revPBE gives Na3Sn2ClF6 in R-3c, no. 167 a formation energy per atom of -2.30 eV atom⁻¹. r2SCAN gives VAu2 in Cmcm, no. 63 a formation energy per atom of -0.17 eV atom⁻¹. r2SCAN+rVV10, corrected for spin-orbit coupling predicts that AgInTe2 in I-42d has a formation energy per atom of -0.32 eV atom⁻¹. Experiment gives it a formation enthalpy of -123 kJ/mol. RPBE gives FeI2 in P-3m1 a formation energy per atom of -0.12 eV atom⁻¹. Measurements on FeI2 (P-3m1) find a formation enthalpy of -0.4079 eV/atom (powder, 298.15 K, solution calorimetry in aqueous KBr and Br2). PBE predicts that cubic Laves phase GdIr2 has a formation energy per atom of -0.78 eV atom⁻¹. As measured, it has a formation enthalpy of -210 kJ/mol, or -0.71 eV/atom (powder, direct synthesis calorimetry). r2SCAN predicts that manganese phosphorus trisulfide (MnPS3) in C2/m, no. 12 has a formation energy per atom of -0.66 eV atom⁻¹. rVV10 gives BaIn2O4 in P2_1/c, no. 14 a formation energy per atom of -2.05 eV atom⁻¹. vdW-DF2 predicts that Ba5Ta4O15 in P-3m1 has a formation energy per atom of -3.39 eV atom⁻¹. LDA gives Pb4Ga4GeS12 in P-42_1c, no. 114 a formation energy per atom of -0.61 eV atom⁻¹. RPBE predicts that NaSb in P2_1/c, no. 14 has a formation energy per atom of -0.34 eV atom⁻¹. Measurements on it find a formation enthalpy of -15.8 kcal/mol (monoclinic, 298 K). PBE gives La3LuSe6 in Pnnm, no. 58 a formation energy per atom of -1.99 eV atom⁻¹. LDA gives antifluorite K2O in Fm-3m a formation energy per atom of -1.29 eV atom⁻¹. Measurements on K2O (Fm-3m) find a formation enthalpy of -86.4 kcal/mol, or -1.25 eV/atom (anti-fluorite, 298 K). r2SCAN predicts that alane (AlH3) in R-3c, no. 167 has a formation energy per atom of -0.07 eV atom⁻¹. In experiments on it, the formation enthalpy is -9.899 kJ/mol (powder, DSC). rev-vdW-DF2 predicts that thallium tetrathiophosphate (Tl3PS4) in Pnma, no. 62 has a formation energy per atom of -0.45 eV atom⁻¹. RPA gives hexagonal copper(II) selenide (with r2SCAN cell and atomic positions) a formation energy per atom of -0.20 eV atom⁻¹. Experiment gives it a formation enthalpy of -39.5 kJ/mol, or -0.205 eV/atom (298 K). revTPSS gives Bi2O2Se in I4/mmm a formation energy per atom of -1.06 eV atom⁻¹. Experiment gives it a formation enthalpy of -438 kJ/mol (give or take 0.035, at 298 K, from decomposition pressures).